We ran r²SCAN on trigonal Ta2CN [P3m1, no. 156] (ε_biax = -2% in the (0001) plane) and found that its electronic density of states near the Fermi level (within about 0.2 eV) is 0.521 states/eV per atom, its average v_F is 3.812 10⁵ m/s, its total energy per atom referenced to zero strain is 10.68 meV/atom and its average in-plane stress (tensile positive) is -6.438 GPa. We ran GW (G₀W₀@PBE) on orthorhombic titanium orthosilicate (TiSiO4) [Cmmm, no. 65] and found that its calculated band gap is 2.93 eV. We ran r²SCAN on rhombohedral Sn4Si [R-3m, no. 166] and found that its volume is 32.1 A^3/atom. When cubic La2NiTiO6 [Fm-3m, no. 225] is calculated with DFT-LDA, the ΔH_f is -3.18 eV per atom. We ran vdW-DF2 on tetragonal Ni11Ge2Te4 [P4mm, no. 99] (at 4 GPa) and found that its electronic density of states near the Fermi level (within about 0.4 eV) is 0.687 states/eV per atom. When monoclinic WMo3S6Se2 [Cm, no. 8] is calculated with r2SCAN+D3(BJ), the length of lattice vector a is 25.65 angstrom, the cell parameter along the b axis is 3.201 angstrom, the unit-cell parameter c is 5.541 angstrom, the ρ_calc is 6.135 g/cm^3, the average nearest-neighbor distance is 2.420 angstrom and the lattice parameter β (conventional cell) is 102.0 °. When In2GaSb3 [I-4m2] is calculated with GGA-PBE, the ρ_calc is 5.362 g/cm^3, the average nearest-neighbor distance is 2.794 angstrom, the length of lattice vector a is 4.596 angstrom, the unit-cell parameter c is 19.49 angstrom and the average of the 4 shortest interatomic distances from the Sb site is 2.815 angstrom. We ran SCAN on cubic SnZrO3 [Pm-3m, no. 221] and found that its calculated band gap is 2.08 eV. When Mo3C2P [R32] is calculated with PET-OMat-S (machine-learned potential), the volume is 11.8 A^3/atom. We ran TPSS on tetragonal Pb2SSe [P-4m2, no. 115] and found that its electron band mass is 0.46 mₑ. We ran PET-OMAD-S (machine-learned potential) on Ti3PtSi4 [Pm] and found that its volume is 14.4 A^3/atom. When tetragonal LaYAl2O6 [I-42m, no. 121] (ε_biax = +3% in the (100) plane) is calculated with PBE0@PBE, the calculated band gap is 5.87 eV. We ran r²SCAN on tetragonal BaCaPb2O6 [P4/mmm, no. 123] (remark: doubtful: it includes the strain energy of another functional's geometry) and found that its ΔH_f is -1.79 eV per atom. When tetragonal YAgTe2 [P-421m, no. 113] (uniaxial strain ∥ [110]: -2%) is calculated with GGA-PBEsol, the lowest optical-branch frequency at the BZ center (negative for an imaginary mode) is 45.20 1/cm. We ran GGA-PBE on HfMoGe2 [Immm] and found that its electronic density of states near the Fermi level (within about 0.4 eV) is 0.532 states/eV per atom. We ran GGA-PBE on tetragonal PtPdNi2 [I4/mmm, no. 139] and found that its volume is 13.3 A^3/atom. We ran PW91 on rhombohedral PtPd4 [R-3m, no. 166] and found that its calculated band gap is 0.00 eV. When Cs2GeCl6 (Fm-3m) is measured, the volume is 29.56 Å³/atom (diffraction). When cubic cesium hexachlorogermanate (Cs2GeCl6) [Fm-3m, no. 225] is calculated with GGA-PBEsol, the volume is 29.5 A^3/atom. We ran GGA-PBEsol on cubic Mo6CuPt [Pm-3, no. 200] and found that its ρ_calc is 11.68 g/cm^3, its average nearest-neighbor distance is 2.500 angstrom, its length of lattice vector a is 4.914 angstrom and its average of the 12 shortest interatomic distances from the Cu site is 2.738 angstrom. When tetragonal cerium(IV) oxide (CeO2) [I41/amd, no. 141] is calculated with GGA-PBEsol, the energy difference ΔE with respect to the fluorite structure is 199.3 meV/atom. When cubic SrLaFeTiO6 [F-43m, no. 216] (uniaxial strain ∥ [111]: -1.5%) is calculated with GGA-PBEsol, the calculated band gap is 0.00 eV. We ran optB88-vdW on monoclinic Sn6As3I2Cl [C2/m, no. 12] (at 0.5 GPa) and found that its electronic density of states near the Fermi level (within about 0.4 eV) is 0.131 states/eV per atom. In experiments on BN (hexagonal (h-BN), P63/mmc), the smallest direct gap is 6.45 eV (film, doped, 300 K, photocurrent excitation spectroscopy). When w-boron nitride (ε_biax = +1% in the (10-10) plane) is calculated with HSE, the calculated min. direct gap is 9.797 eV. When As3N5 [Imm2] (+2.4% biaxial strain in the (100) plane) is calculated with GGA-PBEsol, the electron band mass is 0.25 mₑ.